Compound & Space group & System & Method & Remark & Result & experiment \\
\hline
chalcopyrite magnesium silicon arsenide(110) surface & - & - & r2SCAN & on (110), N next to Si, H to As & dissociation barrier of adsorbed NH₃ (r2SCAN) 1.01 eV; DFT-r2SCAN transition-state energy for bond cleavage in NH₃ -0.327 eV; dissociative chemisorption energy of NH₃ with fragments on neighbouring sites at the r²SCAN level -1.25 eV & - \\
BaGd₂NiO₅ & #71 & - & r2SCAN+U+rVV10 & - & average volume per atom 13.9 Å³ per atom & volume 14.07 Å³/atom (diffraction) \\
ZnBeSe₂ & #122 & - & B3LYP & - & average volume per atom 20.6 Å³ per atom & - \\
Sr₃GeO & #62 & start: HSE06 & G0W0@HSE06 (with r2SCAN's spin-orbit coupling added) & - & smallest direct quasiparticle gap from G0W0 on top of HSE06, including SOC 1.07 eV; G0W0+SOC offset of the lowest direct gap above the band gap (HSE06 starting point) 0.00 eV & - \\
thallium antimonide (TlSb) & #12 & - & r2SCAN+rVV10 & - & incompressibility 26 GPa & - \\
Nb₁₄S₅ & #62 & Oᵢ defect & PBEsol & - & O binding energy (one added atom) 3.28 eV; relaxation volume of one O interstitial 4.9 Å3; ΔM_tot of the cell on adding one O atom 0.00 μ_B & - \\
Zr₃Si(110) surface & #86 & - & PBEsol & - & surface formation energy 1.92 J/m2 & - \\
NaCuZrSe₃ & #62 & - & r2SCAN & - & incompressibility 38 GPa & - \\
Fe₃AlSi₂ & #123 & Naᵢ defect & r2SCAN & with one Fe atom pushed out of its site, with the framework broken & Na binding energy (one added atom) -6.54 eV & - \\
MgSn2O3 & Pnma & - & r2SCAN & - & incompressibility 53 GPa & - \\
tetragonal calcium titanium trioxide(112) surface & - & - & r2SCAN+rVV10 & - & surface formation energy 1.40 J/m2 & - \\
Sr3Sn2O7 & Cmcm & - & r2SCAN+rVV10 & - & formation energy per atom -2.65 eV/atom & - \\
TaMo4 & I4/m & - & r2SCAN & - & formation energy per atom -0.11 eV/atom & - \\
IrBi2 & P21/c & - & r2SCAN+rVV10 & - & net magnetization 0.00 μ_B/atom & - \\
LiPd₇ & #225 & - & r2SCAN & - & average volume per atom 14.6 Å³ per atom & - \\
DyCrSe₃ & #62 & - & HSE06 & 4f levels left out & theoretical E_g 0.61 eV & - \\
Sc₁₅NbGe₃₂ & #8 & dilute Nb dopant & r2SCAN & - & impurity solution enthalpy -1.04 eV; dopant solution enthalpy ΔH_sol at the solid solubility limit 0.12 eV; volume change per dopant atom -8.0 Å3; dopant–vacancy binding energy 0.06 eV & - \\
Ag2HgSiSe3S & Cm & interstitial Fe & the study of a defect in HSE06 (with r2SCAN+rVV10's lattice and size correction) & - & deepest defect level from the nearest band edge (HSE06) 0.40 eV & - \\
niobium hemicarbide (Nb₂C) & #164 & (01-11)-oriented surface & r2SCAN+rVV10 & - & surface formation energy 2.75 J/m2 & - \\
LiZn₂GaSe₄(110) surface & #121 & atoms: as cut & r2SCAN+rVV10 & - & E_vac − E_VBM (semilocal DFT) 5.59 eV; EA (semi-local DFT) 3.34 eV & - \\
Ba4BiInO8 & Cmmm & - & r2SCAN & - & net magnetization 0.00 μ_B/atom & - \\
CdTi₆N₄ & #63 & - & r2SCAN+rVV10 & - & net magnetization 0.00 μ_B/atom & - \\
dimolybdenum trioxide (Mo₂O₃) & #127 & - & r2SCAN & - & average volume per atom 13.4 Å³ per atom & - \\
Si₂BP(001) surface & #122 & - & r2SCAN & may be polar & surface formation energy 1.82 J/m2 & - \\
tetragonal Nb₅Ge₃(213) surface & - & - & r2SCAN & - & surface formation energy 2.03 J/m2 & - \\
Bi₄As₂Te₃ & #164 & - & HSE06 & - & theoretical E_g 0.31 eV & - \\
Ni3PtGe4 & P21/m & (012) surface & RPBE & on (012), O next to Ge, H to Pt & RPBE activation energy for H₂O dissociation from the gas phase 0.65 eV; activation barrier E_a for H₂O(ads) dissociation calculated with the RPBE functional 0.72 eV; RPBE energy of the H₂O dissociation transition state relative to the gas-phase molecule and clean surface 0.648 eV & - \\
ScInS₃ & #36 & - & r2SCAN+rVV10 & - & lowest antisite pair formation energy 0.76 eV & - \\
Ag₂CdGeSe₂S₂ & #5 & - & r2SCAN+rVV10 & - & average volume per atom 24.1 Å³ per atom & - \\
Nd2BeSb4 & P-4m2 & - & r2SCAN+rVV10 & - & average volume per atom 26.0 Å³ per atom & - \\
vanadium tetraphosphide (VP₄) & #15 & - & r2SCAN & - & formation energy per atom -0.45 eV/atom & - \\
CaSb2Se2F4 & I4/mmm & (116) surface & r2SCAN & perhaps lowered by a distortion & surface formation energy 0.19 J/m2 & - \\